Simulation summary

Compound  Symmetry  Case  Functional  Remark  Result  experiment
orthorhombic strontium iodide (SrI$_2$)  Pnma  (100) surface plane, thickness t = 12.6 Å  PBE  -  ionization energy 6.32 eV  -
InAlO3  Cm  -  PBEsol  -  volume 11.4 Å³ per atom  -
hexagonal ScInO$_3$  P6$_3$/mmc  (10$\bar{1}$0) surface plane, thickness t = 6.0 Å  PBE  -  surface energy 0.93 J/m²  -
rhombohedral ordered Si$_{0.5}$Ge$_{0.25}$Sn$_{0.25}$  R3m  ε$_{biaxial}$ = -2.4%, strain plane (0001)  SCAN  -  density of states within about 0.4 eV of the Fermi level 0.107 states/eV per atom  -
rhombohedral Mo$_2$WNb$_2$  R$\bar{3}$m  (0001) surface plane, thickness t = 9.2 Å  PBE  doubtful: it includes the strain energy of another functional's geometry  surface energy 3.25 J/m²  -
orthorhombic ordered Sn$_{0.125}$Si$_{0.375}$Ge$_{0.5}$  Amm2  $\mathrm{V_{Sn}}^{0}$ center, 32-atom cell, μ$_i$ = μ$_i$(pure element)  PET-MAD-S 1.6 (machine-learned potential)  -  formation energy 2.28 eV  -
monoclinic Al$_4$GaInN$_6$  Pm  -  SevenNet-0+D3(BJ) (machine-learned potential)  -  volume 11.4 Å³ per atom  -
monoclinic ordered Sn$_{0.5}$Ge$_{0.5}$Bi$_2$Te$_4$  C2/m  -  rVV10  -  theoretical band gap 0.40 eV  -
trigonal AlScYN$_3$  P3m1  (11$\bar{2}$0) surface plane, thickness t = 7.9 Å  PBE  -  ionization energy 3.10 eV  -
ScAlO3  R3c  -  r2SCAN  -  electron effective mass 3.38 electron masses  -
tetragonal BiOI  P4/nmm  -  HSE06@PBE  -  theoretical smallest direct gap 2.612 eV  smallest direct gap 1.94 eV (298 K, optical absorption)
NiRh2Te4  Cm  -  PBEsol  doubtful  formation energy -0.35 eV per atom  -
monoclinic selenium disulfide (SeS$_2$)  C2  -  PBE+D3(BJ)  -  mean distance from S to its 2 nearest neighbours 2.168 Å  -
orthorhombic PtTiSi$_2$  Pmn2$_1$  -  PBE  -  lattice constant a 3.568 Å; lattice constant b 5.519 Å; lattice constant c 6.309 Å  -
TaW2SnSe3S5  P3m1  neutral Se vacancy (next to 3 Ta), 48-atom cell  LDA  -  density of states within about 0.4 eV of the Fermi level 0.261 states/eV per atom  -
trigonal PtCrSe$_4$  P$\bar{3}$m1  $\mathrm{Br_{Se}}$ center (next to 3 Cr), on 1 of 16 sublattice sites  vdW-DF2  doubtful: it includes the strain energy of another functional's geometry  substitution energy -1.13 eV  -
cubic SnZrBa$_2$O$_6$  Fm$\bar{3}$m  -  optB88-vdW  doubtful  bulk modulus 153 GPa  -
tetragonal ordered Zr$_{0.5}$Ti$_{0.5}$N  P4/mmm  (110) surface plane, thickness t = 11.1 Å  PBEsol  -  surface energy 1.54 J/m²  -
Nb2CN  R-3m  neutral N vacancy, 28-atom cell, from the pure elements  LDA  doubtful: it includes the strain energy of another functional's geometry  formation energy 2.48 eV  -
trigonal Al$_{10}$MoTi  P312  -  PBE  -  lattice constant a 4.945 Å; lattice constant c 9.000 Å  -
ordered AlTe$_{0.25}$Se$_{0.25}$S$_{0.5}$  -  $\mathrm{V_{Te}}^{0}$ center in a sheet, cell size N$_{atoms}$ = 32  LAK  doubtful  electron affinity 3.95 eV  -
SnCu  -  (10-10) film, about 7 Å thick  RPBE  -  theoretical band gap 0.00 eV  -
K2CuAs  Cmcm  (010) surface, 19.1 Å film  PBE  -  surface energy 0.56 J/m²  -
monoclinic TaTi$_2$HfSi$_8$  Pm  $\mathrm{Mg_{Ti}}$ center (site 2 of 2), on 1 of 4 sublattice sites  PBEsol  -  density of states within about 0.4 eV of the Fermi level 0.313 states/eV per atom  -
hexagonal RuZr$_2$C  P6$_3$/mmc  $\mathrm{Ru_{i}}^{0}$ center, 32-atom cell, μ$_i$ = μ$_i$(pure element)  r2SCAN  doubtful: the cell's symmetry or starting geometry may have kept it from a lower structure  formation energy 0.98 eV  -
HfTiC2  P4/mmm  (110) surface, 4.5 Å film  PBEsol  doubtful  density of states within about 0.2 eV of the Fermi level 0.102 states/eV per atom  -
orthorhombic Ta$_2$HfGe$_2$Si$_4$  C222  (001) surface plane, thickness t = 20.1 Å  optB86b-vdW  doubtful: it includes the strain energy of another functional's geometry  surface energy 2.74 J/m²  -
tetragonal WNbC$_2$  P4/mmm  (110) surface plane, thickness t = 4.4 Å  PET-MAD-S 1.6 (machine-learned potential)  -  surface energy 1.24 J/m²  -
indium monosulfide (InS)  -  $\mathrm{Te_{S}}$ center in a sheet, on 1 of 18 sublattice sites  PBEsol  -  lattice constant a 3.865 Å; height between the outermost atoms 5.628 Å; mean distance from the doped site to its 3 nearest neighbours 2.797 Å; change in area per atom 1.126 %  -
tetragonal MnMg$_3$Te$_4$  P$\bar{4}$m2  $\mathrm{V_{Te}}^{0}$ center (next to 4 Mg), 32-atom cell, μ$_i$ = μ$_i$(pure element)  LDA  doubtful: it includes the strain energy of another functional's geometry  formation energy 3.90 eV  -
ZB indium phosphide  -  -  PBEsol  -  volume 25.4 Å³ per atom  volume 25.41 Å³/atom (diffraction)
cubic Si$_4$Ge$_3$C  P$\bar{4}$3m  $\mathrm{V_{C}}^{0}$ center, 64-atom cell, μ$_i$ = μ$_i$(pure element)  r2SCAN  -  formation energy 2.05 eV  -